Mo3CrN4 [C2/m] (at 10 GPa) was studied in SevenNet-0 (machine-learned potential), where its volume equals 9.5 Å³/atom.
Mg2AsI [R3m] was studied in DFT (PBEsol) (remark: without LO-TO splitting), where its top optical phonon equals 344 cm-1.
InGaNAs [P3m1] (+1% [0001] uniaxial strain) was studied in PET-MAD-S 1.6 (machine-learned potential), where its energy relative to the unstrained cell equals 0.909 meV/atom and its uniaxial stress, positive in tension equals 1.573 GPa.
the hafnium bismuth sulfide Hf3Bi2S3 [P-62m] was studied in MACE-MPA-0 (machine-learned potential), where its volume equals 23.8 Å³/atom.
ferroelectric CsH2PO4 was studied in DFT (PBEsol), where its lattice constant a equals 4.874 Å, its lattice constant b equals 6.265 Å, its lattice constant c equals 7.824 Å, its density equals 3.307 g/cm³, its mean distance to the nearest neighbour equals 1.460 Å and its β of the conventional cell equals 104.9 °. Measurements on it find a = 7.899, b = 6.294, c = 4.898 Å (100 K, on the paper's own axes). Measurements on CsH2PO4 (P21/m) find a density of 3.304 g/cm³ (298 K).
rock-salt LiH was studied in DFT (PBE), where its volume equals 8.0 Å³/atom. As measured, LiH (Fm-3m) has a volume of 8.16 Å³/atom (diffraction).
Fe2CoNi [P4/mmm] (+1.5% shear strain between [001] and [100]) was studied in DFT (PBEsol), where its density of states within about 0.4 eV of the Fermi level equals 1.078 states/eV per atom, its spin polarisation near the Fermi level equals -68.51 %, its largest spin moment on one atom equals 2.720 μB, its energy relative to the unstrained cell equals 0.892 meV/atom and its shear stress equals 1.749 GPa.
the cerium lead tantalum oxide CePb2TaO6 [R3] was studied in DFT (LDA), where its net moment equals 0.10 μB/atom.
Ge5Si7 [Cm] (+1% biaxial strain parallel to (001), zero out-of-plane strain) was studied in GFN1-xTB (tight binding), where its theoretical smallest direct gap equals 0.506 eV.
YSeH [P-6m2] was studied in HSE06@PBE, where its theoretical band gap equals 2.30 eV.
ordered Si0.5Ge0.25Sn0.25 [P3m1] (biaxially strained by -4.5% in the (0001) plane) was studied in DFT (LDA), where its theoretical band gap equals 0.00 eV.
Within DFT (PBEsol), a 2D sheet of titanium telluride TiTe2 is found to have a lowest optical phonon at the zone centre (negative if imaginary) of 94.54 cm⁻¹.
Within DFT (r2SCAN), TiSn3Se8 [P-3m1] (+2% uniaxial strain along [1-100]) (remark: doubtful: the gap is so narrow that the bands may be crossed or inverted) is found to have a theoretical band gap of 0.13 eV.
Within AM05+U, the chromium vanadium oxide CrVO3 [R3c] is found to have a largest spin moment on one atom of 2.819 μB.
Ga2NP [P-6m2] was studied in rev-vdW-DF2, where its density equals 4.292 g/cm³, its mean distance to the nearest neighbour equals 2.112 Å, its lattice constant a equals 3.658 Å, its lattice constant c equals 6.156 Å and its mean distance from the Ga site to its 3 nearest neighbours equals 2.112 Å.
A 2D sheet of Sb2SeTe2 was studied in DFT (LDA) (remark: doubtful), where its electron affinity equals 4.30 eV.
the barium calcium zirconium oxide BaCaZr2O6 [Cmmm] was studied in r2SCAN+rVV10, where its energy of formation equals -3.58 eV/atom.
Within DFT (PBEsol), the thallium aluminum fluoride TlAlF4 [P4/mmm] (+1.5% [001] uniaxial strain) is found to have a lattice constant a of 3.638 Å, a lattice constant c of 6.415 Å, a density of 6.012 g/cm³, a mean distance to the nearest neighbour of 1.992 Å, a shortest distance from Al to its first shell of neighbours of 1.793 Å and a longest distance from Al to its first shell of neighbours of 1.819 Å. Experimentally, unstrained TlAlF4 (KAlF4 type, P4/mmm) has a = 3.61, c = 6.37 Å. Experimentally, unstrained TlAlF4 (tetragonal, P4/mmm) has a density of 6.09 g/cm³.
MoSeO4 [Cmmm] was studied in DFT (PBEsol) (remark: not the ground state), where its energy of formation equals -1.16 eV/atom.
Within LAK, Mg3SeTe2 [Imm2] (+1.5% biaxial strain in the (010) plane) is found to have a volume of 32.3 Å³/atom.
the tungsten rhenium selenide WReSe4 [P-6m2] was studied in DFT (LDA), where its density of states within about 0.2 eV of the Fermi level equals 0.584 states/eV per atom and its largest spin moment on one atom equals 0.000 μB.
Within DFT (LDA), WSTe [Cm] (-2.4% [100] uniaxial strain) (remark: doubtful) is found to have a mean electron mass of 0.52 m_e.
In2GeSiO7 [Cm] (+1.6% biaxial strain in the (100) plane) was studied in DFT (PBEsol), where its energy relative to the unstrained cell equals 3.259 meV/atom and its mean in-plane stress, positive in tension equals 2.781 GPa.
moissanite-6H (SiC) (biaxially strained by -1.2% in the (11-20) plane) was studied in r2SCAN+D4, where its mean electron mass equals 0.44 m_e. As measured, unstrained SiC (6H, P63mc) has an electron mass of 0.69 m_e.
Within PET-MAD-S 1.6 (machine-learned potential), PbSi5Ge6 [P3m1] (remark: without LO-TO splitting) is found to have a top optical phonon of 401 cm-1.
Within PET-OMAD-S (machine-learned potential), Zn6PAs3 [R-3m] is found to have a volume of 19.4 Å³/atom.
Within MACE-MPA-0 (machine-learned potential), intermetallic Fe3Co2Pt [Cmmm] (remark: doubtful: it relaxed to a cell whose proportions differ from the given one's by over 8%; without LO-TO splitting) is found to have a top optical phonon of 267 cm-1.
the zirconium telluride Zr5Te4 [I4/m] was studied in DFT (PBEsol), where its volume equals 24.3 Å³/atom. Experiment gives it a volume of 24.74 Å³/atom (293 K, diffraction).
the nickel vanadium arsenide NiVAs2 [Pmn21] (-0.8% [100] uniaxial strain) was studied in DFT (PBEsol), where its longest distance from Ni to its first shell of neighbours equals 2.922 Å and its mean transverse strain equals 0.246 %.
the rubidium potassium titanium chloride RbKTiCl6 [F-43m] (-0.5% [001] uniaxial strain) was studied in DFT (PBE), where its volume equals 28.7 Å³/atom.
Zn3S2Se [P3m1] (biaxially strained by +2.4% in the (0001) plane) was studied in DFT (PBEsol), where its lattice constant a equals 3.948 Å, its lattice constant c equals 18.61 Å, its density equals 4.484 g/cm³, its mean distance to the nearest neighbour equals 2.357 Å, its shortest distance from Zn to its first shell of neighbours equals 2.321 Å and its longest distance from Zn to its first shell of neighbours equals 2.445 Å.
InSbTe3 [Immm] was studied in DFT (PBE), where its volume equals 31.9 Å³/atom.